First-principles data

Calculations on Al₄Pt₄VTa₃ (#215) with HSE06 yield a calculated bandgap of 0.9 eV.
With HSE06, we obtain for Au2CrO2 (P-3m1) (-0.5% biaxial strain in the (0001) plane) a calculated bandgap of 0.0 eV.
Calculations on Bi₂Ni (#12) (+2.4% [001] uniaxial strain, lateral dimensions fixed) with HISS yield a calculated bandgap of 0.0 eV.
Calculations on Ga₃InP₃As (#38) with DD-r2SCANH yield a calculated bandgap of 1.9 eV.
With HSE06, we obtain for Al₂CdTe₄ (#97) a calculated bandgap of 0.0 eV.
Calculations on Pb₃Mg₂S₄Se (#160) with HSE06 yield a calculated bandgap of 1.7 eV.
Calculations on WIn2SbO8 (Cmmm) with HSE06 yield a calculated bandgap of 0.0 eV.
Calculations on InB₃P₃As (#156) with HSE06 yield a calculated bandgap of 0.0 eV.
Calculations on Hf₂VS₃Se₃ (#156) with HISS yield a calculated bandgap of 0.0 eV.
With HSE06, we obtain for B4AsP3 (P-43m) a calculated bandgap of 1.9 eV.
Calculations on LaMg₂Ca (#225) with PBEsol yield a calculated bandgap of 0.0 eV.
Calculations on In₂SrI₄ (#12) (-1.6% (010) biaxial strain) with LDA yield a calculated bandgap of 2.0 eV.
Calculations on Zn2SiO4 (I-42m) (at 12 GPa) with PBEsol yield a calculated bandgap of 2.9 eV. As measured, Zn2SiO4 (willemite, R-3) at ambient pressure has a band gap of 5.4 eV.
With r2SCAN+D3(BJ), we obtain for Na₂K₂SeTe (#99) a calculated bandgap of 2.6 eV.
Calculations on CoMnZrGe (#216) (+3% (001) biaxial strain) with HSE06 yield a calculated bandgap of 0.9 eV.
With PBEsol, we obtain for AlIn₃P₂As₂ (#160) a calculated bandgap of 0.5 eV.
With DSH, we obtain for brownmillerite-type In₂Sr₂O₅ (+1.6% [100] uniaxial strain, lateral dimensions fixed) a calculated bandgap of 3.5 eV.
With HSE06, we obtain for InPd₂Li (#225) a calculated bandgap of 0.0 eV.
Calculations on Al₂OsTi (#216) with HSE06 yield a calculated bandgap of 0.8 eV.
With HISS, we obtain for Zn₅Ni₄Cu (#123) a calculated bandgap of 0.0 eV.
With rVV10, we obtain for SbF3 (Ama2) (at 0.5 GPa) a calculated bandgap of 4.5 eV. Measurements on SbF3 (Ama2) at ambient pressure find an optical gap of 4.3 eV (UV-vis-NIR absorption edge).
With LDA (VWN), we obtain for MgNaAgSnS4 (I-4) a calculated bandgap of 1.3 eV.
With r2SCAN, we obtain for NiPt₂Ge (#69) a calculated bandgap of 0.0 eV.
With evGW0@r2SCAN, we obtain for Ga₂InBP₄ (#160) a calculated bandgap of 1.0 eV.
Calculations on TaLa₂NaS₆ (#146) with HSE06 yield a calculated bandgap of 2.6 eV.
With HSE06, we obtain for CMo₂ (#164) ((101̄0) biaxial strain, ε∥ = +1.5%, ε⊥ = 0) a calculated bandgap of 0.0 eV. In the lab, unstrained CMo2 (hexagonal, L'3 type, P63/mmc) shows a band gap of 0 eV (a metal, no gap).
With B3PW91, we obtain for AlCd₂CuS₄ (#82) (with the lattice vectors of CuHg₂AlS₄) a calculated bandgap of 2.5 eV.
With PBEsol, we obtain for L21 Co₂MnSi (-1% (001) biaxial strain) a calculated bandgap of 0.0 eV. Experiment gives unstrained Co2MnSi (full-Heusler, Fm-3m) a band gap of 0 eV (metallic, no gap).
With HSE06, we obtain for LiRhF4 (Cmmm) a calculated bandgap of 3.7 eV.
With HSE06, we obtain for WNbC2 (R3m) a calculated bandgap of 0.0 eV.
With r2SCAN-L, we obtain for TiTa2Si2 (P4/mbm) a calculated bandgap of 0.0 eV.
With MS2, we obtain for rock-salt HfN (#225) (+5.4% shear, axes [001] and [110]) a calculated bandgap of 0.0 eV. In experiments on unstrained HfN (Fm-3m), the band gap is 0 eV (a metal, no gap).